First-principles data

NaYSe2 in R-3m; PBEsol; volume per atom: 25.0 Å^3/atom
B3N2P in No. 119, +2% biaxial strain in (100), no Poisson relaxation; GFN1-xTB (tight binding); calculated direct band gap: 3.553 eV
Lu3Pt4Sb4Y in No. 215; PBEsol; volume per atom: 22.6 Å^3/atom
rock-salt ClLi, under biaxial strain of -1.5% in the (110) plane; PBEsol (remark: without LO-TO splitting); top zone-centre optical mode: 243 cm-1; vs experiment: ClLi (Fm-3m): highest zone-centre phonon = 201 cm⁻¹ (film, far-infrared transmission)